First-principles data

With r2SCAN meta-GGA, we obtain for MgAg$_{2}$SiO$_{4}$ (I$\bar{4}$2m) an E$_{f}$ of -1.90 eV/atom.
Calculations on Sc5FeS6 (P-31m) with DFT (PBEsol) (remark: not the ground state) yield a DOS near E$_{F}$ (about ±0.4 eV) of 0.565 states/eV per atom, a spin polarization near the Fermi level of -27.21 %, a G$_{VRH}$ of 59.62 GPa, a Hill-averaged Young's modulus of 150.4 GPa, an elastic constant C$_{11}$ of 154.8 GPa and an elastic constant C$_{12}$ of 55.92 GPa.
Calculations on NiCoIr$_{10}$ (I4/mmm) with PET-OMat-S (machine-learned potential) yield a mean atomic volume of 13.9 Å^3/atom.
Calculations on CuMgNaF$_{6}$ (P312) with r²SCAN+SOC (remark: doubtful) yield a m$_{h}$* (harmonic average over directions) of 6.224 m_0.
With EV93, we obtain for Ga$_{2}$CaB$_{2}$O$_{7}$ (R32) (external pressure of 2 GPa) a theoretical minimum direct energy gap of 4.516 eV.
With HSE06 hybrid DFT, we obtain for ScZnRbBr$_{6}$ (P312) an E$_{f}$ of -1.67 eV/atom.
Calculations on Ca$_{2}$NaPO (P4/mmm) with PET-OMAD-S+D3(BJ) (machine-learned potential) yield a mean atomic volume of 17.7 Å^3/atom.
With MS-PBEl, we obtain for CaLi$_{2}$OTe (P4/mmm) a m$_{h}$* (harmonic average over directions) of 0.629 m_0.
Calculations on W5Cu (P4/mmm) with DFT (PBEsol) yield a phonon-limited in-plane resistivity ρ$_{ab}$ at 300 K of 31.45 μΩ cm, a phonon-induced electrical resistivity in the c direction at 300 K of 24.73 μΩ cm, an EPC constant λ of 0.599 and an average distance an electron travels between collisions at 300 K of 5.623 nm.
Measurements on GeSe (gamma, hexagonal layered, P63mc) find a highest zone-centre phonon of 269 cm⁻¹ (Raman spectroscopy). Calculations on GeSe (Pmn21) with DFT-LDA (remark: doubtful; without LO-TO splitting) yield a maximum zone-center phonon frequency (no LO-TO splitting) of 144 cm⁻¹.
With HSE06 hybrid DFT, we obtain for SnInNi$_{2}$ (P4/mmm) a theoretical E$_{g}$ of 0.00 eV.
Calculations on Lu$_{2}$OSeF$_{2}$ (R$\bar{3}$m) with r²SCAN+rVV10 yield a m$_{h}$* (harmonic average over directions) of 0.629 m_0.